Calculated properties

orthorhombic LuMgGaS₄ (space group Imma, No. 74); hybrid DFT (HSE06); calculated VBM–CBM gap 1.95 eV
Ga2SiTe (space group I-42d); DFT (r2SCAN); r2SCAN electronic dielectric constant 12.21
La3Lu2Ga3O12 (space group Ia-3d); DFT (r2SCAN); net magnetic moment μ 0.00 Bohr magnetons per atom
EuNiIn5 (space group P4/mmm), interstitial C; DFT (r2SCAN); E_bind (single C interstitial) -2.72 eV; relaxation volume of one C interstitial 10.0 Å3; net spin moment change of the simulation cell after inserting one carbon atom 0.00 μ_B
tetragonal LiTiVO₄ (space group P4₃22, No. 95); r²SCAN+U; ρ 3.85 g/cm3; formation energy with respect to competing phases -6 meV atom⁻¹
Ho₂Ge₂O₇ pyrogermanate; the study of doping limits (r²SCAN, against HSE06's band edges); E_F − E_V at the p-type doping limit 1.89 eV; n-type doping limit below the CBM 0.93 eV
orthorhombic CrO₂ (space group Pnma, No. 62); r²SCANh; atomic volume 10.3 Å³/atom; vs measured: CrO2 (P42/mnm): volume = 9.50 Å³/atom (diffraction)
tetragonal SrMgO₂ (space group P4/mmm, No. 123); DFT (r2SCAN); atomic volume 14.0 Å³/atom
tetragonal La₂MgRh₄Ge₃ (001) (space group P4̄m2, No. 115), slab: large; DFT (r2SCAN); sulfur adsorption energy calculated with the r²SCAN functional -2.757 eV
stannite-type Cu₂CdGeTe₄, interstitial Be; the study of a defect (r²SCAN+rVV10, against HSE06's band edges); defect formation energy (DFE) with E_F at the center of the band gap, under defect-favoring growth conditions 2.50 eV; interstitial E_f at E_F = E_g/2 (elemental chemical potential) 1.72 eV
Zn3Al2SeS5 (space group R3); DFT (r2SCAN); atomic volume 21.2 Å³/atom
α-BaZn₂As₂, interstitial H; r²SCAN, against HSE06's band edges; donor CTL below the CB minimum 0.55 eV; depth ΔE of the deepest defect level from the closer of E_c and E_v 0.22 eV; acceptor level above the VBM 0.22 eV; defect formation energy of interstitial hydrogen in the +1 charge state for E_F at the top of the valence band 1.46 eV